{"formula": "U-Ru-Ga compound U2RuGa8", "sg": "P4/mmm, #123", "case": "+0.8% uniaxial strain along [001]", "xc": "PET-OMat-S (machine-learned potential)", "remark": "not the ground state", "cell volume per atom [Å^3/atom]": 18.8, "expt.": "unstrained U2RuGa8 (P4/mmm): volume = 18.53 Å³/atom (diffraction)"}
{"formula": "Cu-Pb compound Cu3Pb", "sg": "I4/mmm, #139", "xc": "r2SCAN meta-GGA", "cell volume per atom [Å^3/atom]": 15.1}
{"formula": "Sr3ZrTi2O9 (strontium zirconium titanium oxide)", "sg": "Cmmm, #65", "case": "at 6 GPa", "xc": "GGA-PBEsol", "cell volume per atom [Å^3/atom]": 12.2}
{"formula": "WO3", "sg": "Pbcn", "case": "-3% biaxial strain in the (001) plane", "xc": "SevenNet-0 (machine-learned potential)", "cell volume per atom [Å^3/atom]": 13.7, "expt.": "unstrained WO3 (P21/c): volume = 13.22 Å³/atom (diffraction)"}
{"formula": "ordered Mg0.5Zn0.5MoN2", "sg": "P-3m1, #164", "case": "-2.4% uniaxial strain along [0001]", "xc": "GGA-PBEsol", "cell volume per atom [Å^3/atom]": 9.6}
{"formula": "IrIn2", "sg": "Fddd", "case": "+1.5% biaxial strain in the (001) plane", "xc": "PET-MAD-S 1.6 (machine-learned potential)", "cell volume per atom [Å^3/atom]": 20.5}
{"formula": "Ba2NbMoO6 (barium niobium molybdenum oxide)", "sg": "Fm-3m, #225", "case": "at 20 GPa", "xc": "MS-PBEl", "remark": "not the ground state", "cell volume per atom [Å^3/atom]": 12.4}
{"formula": "ordered Ti0.75Hf0.25C", "sg": "Cmmm, #65", "case": "-2% biaxial strain in the (001) plane", "xc": "r2SCAN meta-GGA", "cell volume per atom [Å^3/atom]": 10.5}
{"formula": "double perovskite Cs2NaYbCl6", "xc": "GGA-PBEsol", "cell volume per atom [Å^3/atom]": 29.6}
{"formula": "cubic K2SnBr6", "xc": "r2SCAN meta-GGA", "cell volume per atom [Å^3/atom]": 33.5}
{"formula": "ordered LaAs0.8P0.2", "sg": "R-3m, #166", "xc": "r2SCAN meta-GGA", "cell volume per atom [Å^3/atom]": 29.4}
{"formula": "Sc-Pd-Cd compound ScPd2Cd", "sg": "Fm-3m, #225", "xc": "r2SCAN meta-GGA", "cell volume per atom [Å^3/atom]": 17.3}
{"formula": "PdNi7Si8 (palladium nickel silicide)", "sg": "Cm, #8", "xc": "GFN1-xTB (tight binding)", "remark": "doubtful: it relaxed to a cell whose proportions differ from the given one's by over 8%", "cell volume per atom [Å^3/atom]": 14.2}
{"formula": "Cs2InI5", "sg": "P4/mmm", "xc": "r2SCAN meta-GGA", "cell volume per atom [Å^3/atom]": 51.9}
{"formula": "ordered Ta2.75Nb0.25Cr", "sg": "Pm-3m, #221", "xc": "PET-OMat-S (machine-learned potential)", "cell volume per atom [Å^3/atom]": 16.6}
{"formula": "Ta2Co3NiSi6", "sg": "R3m", "case": "at 12 GPa", "xc": "r2SCAN meta-GGA", "cell volume per atom [Å^3/atom]": 13.0}